DFT results

When Mn3Co3S8 (R-3m) is calculated with MACE-MPA-0 (machine-learned potential), the volume is 15.3 Å³/atom.
We ran GGA-PBEsol on CaCl2-type CaBr2 (Pnnm) and found that its electron effective mass is 0.79 m_e.
We ran r²SCAN on Ge1 O8 Si3 (C2) (biaxial ε∥ = -2.4%, (001) plane) and found that its hole mass (harmonic mean over directions) is 2.406 m_e.
We ran GGA-PBEsol on cubic CsPbF3 (Pm-3m) (+0.5% [001] uniaxial strain) and found that its lowest optical phonon at the zone centre (negative if imaginary) is -74.09 cm⁻¹.
We ran GGA-PBE on BaAl2HfO6 (I-42m) and found that its computed smallest direct gap is 3.473 eV.
We ran GGA-PBE on B1 N2 Sc1 (R3m) and found that its electron effective mass is 1.37 m_e.
When Al3 C5 Ta3 (P6_3/mmc) is calculated with PET-MAD-S 1.6 (machine-learned potential), the shear modulus (Hill average) is 141.1 GPa, the Young's modulus (Hill average) is 344.8 GPa, the elastic constant C11 is 412.8 GPa, the elastic constant C12 is 155.2 GPa, the elastic constant C13 is 118.2 GPa and the elastic constant C33 is 288.2 GPa.
We ran GGA-PBEsol on Cr1 Hf1 O6 Sr2 (P4/mmm) and found that its density is 6.698 g/cm³, its mean distance to the nearest neighbour is 2.092 Å, its lattice constant a is 3.984 Å, its lattice constant c is 7.835 Å and its mean distance from the Hf site to its 6 nearest neighbours is 2.016 Å.
When Al1 Ga1 In2 O6 (R3) (+2.25% [0001] uniaxial strain) is calculated with MACE-MPA-0 (machine-learned potential), the volume is 11.3 Å³/atom.
Experimentally, Pb2FeTaO6 (alloy, R3m) has an ordered moment of 3.08 μB (for Fe, 10 K, neutron powder diffraction). When Pb2FeTaO6 (Fm-3m) is calculated with r²SCAN, the largest spin moment on one atom is 3.964 μB.
We ran GGA-PBE on Hf2 N4 Nb1 Zr1 (Cmmm) and found that its density of states within about 0.2 eV of the Fermi level is 0.382 states/eV per atom.
We ran PET-MAD-S 1.6 (machine-learned potential) on Ge1 Si1 Sn2 (P3m1) and found that its shear modulus (Hill average) is 28.65 GPa, its Young's modulus (Hill average) is 73.19 GPa, its elastic constant C11 is 96.36 GPa, its elastic constant C12 is 41.07 GPa, its elastic constant C13 is 25.81 GPa and its elastic constant C33 is 114.6 GPa.